DFT results

Calculations on Ni<sub>2</sub>Mn<sub>3</sub>CoFe<sub>2</sub> [R3m] with GGA-PBEsol (remark: doubtful) yield a formation energy from the elements of 0.02 eV atom⁻¹.
Calculations on AuAlB<sub>4</sub> [P6/mmm] (3 GPa) with r²SCAN yield a volume strain ε<sub>V</sub> of -1.691 %.
Calculations on Al<sub>7</sub>InN<sub>2</sub>P<sub>6</sub> [Pmm2] with PET-OMAD-S (machine-learned potential) yield a V/N of 18.0 Å^3/atom.
With PET-OMat-S+D3(BJ) (machine-learned potential), we obtain for LiRbSe [P4/nmm] (under uniaxial strain of -1.2% in the [100] direction) (remark: without LO-TO splitting) a maximum zone-center phonon frequency (no LO-TO splitting) of 362 cm-1.
With r²SCAN+D3(BJ), we obtain for C<sub>14</sub>H<sub>8</sub>S<sub>6</sub> [P2<sub>1</sub>/c] (4 GPa) a computed lowest direct bandgap of 1.209 eV.
Calculations on AgNa<sub>2</sub>CsO<sub>2</sub> [I4/mmm] with MACE-MPA-0 (machine-learned potential) yield a bulk modulus K of 31 GPa.
Calculations on TiZnCl<sub>6</sub> [Fm-3m] with PBEsol+U (remark: doubtful) yield a reciprocal of the direction-averaged inverse hole effective mass of 1.228 m_e.
Calculations on GaInZr4C2 [R-3m, No. 166] with PET-MAD-S 1.6 (machine-learned potential) (remark: without LO-TO splitting) yield a maximum zone-center phonon frequency (no LO-TO splitting) of 561 cm-1.
Calculations on Nb<sub>3</sub>Si<sub>5</sub>C<sub>8</sub> [P3m1] (6 GPa) with r²SCAN yield a length of lattice vector a of 3.153 angstrom, a c of 21.39 angstrom, a D<sub>calc</sub> of 4.644 g/cc, an average nearest-neighbor distance of 1.919 angstrom, a shortest Si–X distance (X in the first shell) of 1.861 angstrom and a maximum distance from Si to its first-shell neighbors of 1.932 angstrom.
Calculations on C<sub>5</sub>H<sub>7</sub>N<sub>3</sub>O<sub>3</sub> [P2<sub>1</sub>/c] (4 GPa) with r²SCAN+D3(BJ) yield a V/N of 7.7 Å^3/atom. As measured, C5H7N3O3 (P21/c) at ambient pressure has a volume of 9.69 Å³/atom (200 K, diffraction).
With optB88-vdW, we obtain for L10 PtFe [P4/mmm] (remark: not the ground state) a V/N of 14.0 Å^3/atom. Experimentally, it has a volume of 13.70 Å³/atom (diffraction).
With mBEEF, we obtain for Fe<sub>3</sub>LaSr<sub>2</sub>O<sub>9</sub> [P-3m1] (+1% (0001) biaxial strain) a net spin moment of 0.82 μ_B/atom.
With GGA-PBEsol, we obtain for Fr2PdF5 [P4/mmm] (+1% biaxial strain in the (001) plane) a D(E) averaged from about 0.2 eV below to about 0.2 eV above E<sub>F</sub> of 0.069 states/eV per atom, an E(ε) − E(0) of 0.013 meV/atom and a ⟨σ<sub>∥</sub>⟩ (tension positive) of 0.364 GPa.
Calculations on InMg<sub>2</sub>Rh<sub>3</sub> [P4/mmm] with r²SCAN yield a formation energy from the elements of -0.53 eV atom⁻¹.
Calculations on CrSBr [Pmmn] (using the CrSCl cell parameters) with rev-vdW-DF2 yield a computed energy band gap of 0.00 eV. As measured, unstrained CrSBr (Pmmn) has an optical gap of 1.34 eV (295 K, exciton resonance from polarised reflectance).
Calculations on 6H-SiC [P6<sub>3</sub>mc] with GGA-PBEsol yield a strong-absorption edge at α = 10 × 10⁴ cm⁻¹ of 4.461 eV, a reflectivity at 589 nm of 22.95 %, a real refractive index (589 nm) of 2.839, a k (589 nm) of 0.000, a real refractive index (193 nm) of 3.845 and a k (193 nm) of 1.971. In experiments on it, the refractive index is 2.77 (6H).
With r²SCAN+D3(BJ), we obtain for Zr<sub>3</sub>V<sub>2</sub>S<sub>3</sub>Se<sub>7</sub> [P3m1] a V/N of 22.4 Å^3/atom.
With GGA-PBEsol, we obtain for NiIrFeNb [Pmmm] (parallel spin alignment) a computed energy band gap of 0.00 eV.
Calculations on A15 Mo3Si [Pm-3n] (+1.5% biaxial strain in the (001) plane) with PET-OMAD-S (machine-learned potential) yield a V/N of 14.7 Å^3/atom. Measurements on unstrained Mo3Si (Pm-3n) find a volume of 14.58 Å³/atom (diffraction).
With PBEsol+DMFT, we obtain for Hf3VSe7Te [P3m1] a long-time d-shell moment in the paramagnet (maximum over sites) of 1.199 μ_B, a maximum instantaneous local moment of a d shell of 2.131 μ_B and a QP mass enhancement of 2.202.
With HSE, we obtain for SnAlSc<sub>6</sub> [P4/mmm] ([001]–[100] shear strain: +4.5%) (remark: doubtful: the cells may differ in a second way, such as a distortion that only some of them made, so their differences needn't come from the stated change) a D(E) averaged from about 0.2 eV below to about 0.2 eV above E<sub>F</sub> of 1.161 states/eV per atom, an E(ε) − E(0) of 5.416 meV/atom and a shear stress τ of 2.110 GPa.
Calculations on RhPdAs [P-62m] with PET-OMAD-S (machine-learned potential) yield a V/N of 14.6 Å^3/atom.
Calculations on Sb<sub>2</sub>Se<sub>2</sub>S [R3m] with vdW-DF-cx (remark: doubtful: the gap is so narrow that the bands may be inverted) yield a reciprocal of the direction-averaged inverse hole effective mass of 0.465 m_e.
Calculations on HfZrZn2Ga4 [I4/mmm] (+1% biaxial strain in the (110) plane) with PET-OMat-S (machine-learned potential) yield a V/N of 17.0 Å^3/atom.